- Pt3Re (I4/mmm, No. 139): HISS electronic density of states near the Fermi level (within about 0.2 eV) 0.459 states/eV per atom, average Fermi velocity 7.443 10⁵ m/s, Hill shear modulus 164.0 GPa, VRH-averaged elastic modulus E 424.9 GPa, C11 499.8 GPa, C12 284.2 GPa
- scheelite NbLuO4 (I4_1/a, No. 88): SevenNet-0+D3(BJ) (machine-learned potential) (remark: without LO-TO splitting) highest phonon wavenumber at q = 0 (without LO–TO splitting) 771 cm-1
- In5As4Sb (Imm2, No. 44): DFT (LDA) (remark: doubtful: it includes the strain energy of another functional's geometry) E_f -0.18 eV/atom
- GaAlBaSiSe6 (P1, No. 1): DFT (LDA) E_f -0.95 eV/atom
- CsRb2Au3P2 (R-3m): SCAN direction-averaged hole mass mh (harmonic mean) 0.621 m0
- Al6PtBa (P4/mmm, No. 123): SOGGA (remark: without LO-TO splitting) highest phonon wavenumber at q = 0 (without LO–TO splitting) 388 cm-1
- In3Ir2TiZr2 (Amm2, No. 38): DFT-r2SCAN (remark: doubtful) electronic density of states near the Fermi level (within about 0.2 eV) 0.292 states/eV per atom
- MAX-phase GaV2N: r²SCAN+D3(BJ)-ATM computed band gap 0.00 eV
- AgCu3Sr2Te4 (C222, No. 21): DFT-HSE06 D_calc 6.381 g/cc, average nearest-neighbor distance 2.856 Å, lattice constant a 5.975 Å, cell length b 14.41 Å, lattice constant c 5.950 Å, mean interatomic distance between silver and its 8 nearest neighbouring atoms 2.894 Å
- Bi2CeCu3 (P-3m1, No. 164): DFT-HSE06 electronic density of states near the Fermi level (within about 0.2 eV) 0.643 states/eV per atom, near-EF spin polarization 87.85 %, maximum atom-resolved spin moment 1.138 μ_B
- AcSr2NaTe4 (P2/m, No. 10): MS-B86bl me* 0.42 m0
- beta-MoSi2 (P6222): DFT (LDA) (remark: without LO-TO splitting) highest phonon wavenumber at q = 0 (without LO–TO splitting) 423 cm-1; vs observed: MoSi2 (I4/mmm): highest zone-centre phonon 440 cm⁻¹ (Raman scattering)
- InZn2Mg4 (R-3m, No. 166), with the lattice vectors of Mg4Au2In: DFT-HSE06 (remark: doubtful: the k-mesh, or the interpolation on it, may be too coarse) electronic density of states near the Fermi level (within about 0.2 eV) 0.327 states/eV per atom
- InRbSe (P2_1/m, No. 11): AM05 computed band gap 0.00 eV
- Rb2TeO2F4 (I4/m, No. 87): DFT-r2SCAN volume per atom 19.1 Å³ per atom
- Al2TiW5 (P-4m2, No. 115): DFT-r2SCAN volume per atom 15.4 Å³ per atom
- Ga5IrTi3 (P-62m, No. 189), with the lattice vectors of Zr3IrGa5: DFT-HSE06 electronic density of states near the Fermi level (within about 0.2 eV) 0.436 states/eV per atom
- ZrPtCoAl (F-43m): DFT-r2SCAN (remark: not the ground state; without LO-TO splitting) highest phonon wavenumber at q = 0 (without LO–TO splitting) 266 cm-1
- Ni2FeGe (Fm-3m, No. 225): DFT-r2SCAN magnetic moment per atom 0.89 μB/atom
- Sr4SbBiO (I4mm, No. 107): r²SCAN-L computed band gap 1.26 eV
- Hf3CN2 (I4/mmm, No. 139): DFT-PBEsol C33 558.6 GPa, C44 163.3 GPa, direction-averaged Drude plasma frequency 6.809 eV, free-carrier plasma energy in the ab plane 7.521 eV, intraband plasma frequency ωp (E ∥ c) 5.098 eV, (ρλ)_avg over directions 10.14 10⁻¹⁶ Ω m²
- Ta2SiGe3 (C2): DFT-HSE06 (remark: doubtful: it includes the strain energy of another functional's geometry) E_f -0.28 eV/atom
- HgAg2Se4 (I4_1/a, No. 88): DFT-r2SCAN E_f -0.03 eV/atom
- Zn3CdMg2Se6 (P3m1, No. 156): r²SCAN0 computed minimum direct band gap 3.319 eV